{"formula": "RuTaSi(010)", "sg": "P2_1/m", "case": "7.4 Å thick film", "xc": "vdW-DF2", "remark": "doubtful: it includes the strain energy of another functional's geometry", "surface energy [J/m²]": 2.14}
{"formula": "Ba3GaO5", "sg": "I4/mcm", "case": "N substituting for O (14-fold site), 1 in 20", "xc": "r2SCAN+D3(BJ)", "substitution energy [eV]": 5.14}
{"formula": "Al4AgLaGe2(10-10)", "sg": "R-3m", "case": "6.1 Å thick film", "xc": "hybrid DFT (HSE06)", "remark": "doubtful", "work function [eV]": 3.92}
{"formula": "Sn2Ni4YLa(11-20)", "sg": "P-6m2", "case": "6.5 Å thick film", "xc": "DFT (PBEsol)", "density of states within about 0.2 eV of the Fermi level [states/eV per atom]": 0.755}
{"formula": "Na4HF3", "sg": "Pm-3m", "case": "Ca substituting for Na (next to 4 F and 2 H), 1 in 16", "xc": "v2-sregTM", "remark": "doubtful", "net spin moment of the cell [μB]": 0.004, "largest spin moment on one atom [μB]": 0.000}
{"formula": "Cu3AsSe4", "sg": "I-42m", "case": "Fe substituting for As, 1 in 4", "xc": "DFT (PBEsol)", "substitution energy [eV]": -0.16}
{"formula": "Cu2Ni3Ru(11-20)", "sg": "P3m1", "case": "7.6 Å thick film", "xc": "HISS", "calculated band gap [eV]": 0.00}
{"formula": "Mo3W4Ta4", "sg": "C2/m", "xc": "MACE-MPA-0 (machine-learned potential)", "remark": "without LO-TO splitting", "top optical phonon [cm⁻¹]": 229}
{"formula": "NiAs-type AlP(10-10)", "sg": "P6_3/mmc", "case": "15.5 Å thick film", "xc": "hybrid DFT (HSE06)", "calculated band gap [eV]": 0.00, "experiment": "bulk AlP (F-43m): band gap 2.45 eV (300 K)"}
{"formula": "GaFeV2", "sg": "Ama2", "case": "neutral vanadium on the Fe site, 32-site supercell", "xc": "HSEsol", "density of states within about 0.4 eV of the Fermi level [states/eV per atom]": 0.459}
{"formula": "Ge2Si5C", "sg": "Cm", "case": "(010) surface, 7.3 Å film", "xc": "r2SCAN+D3(BJ)+SOC", "ionization potential [eV]": 4.91}
{"formula": "tetradymite Bi2Te2S", "case": "P_Te, substituted fraction x = 1/14", "xc": "r2SCAN+D3(BJ)", "calculated widest gap near the Fermi level [eV]": 0.525, "calculated gap between filled and empty levels [eV]": 0.000, "experiment": "undoped Bi2Te2S (R-3m): band gap 0.22 eV (polycrystal, from the Seebeck coefficient against temperature)"}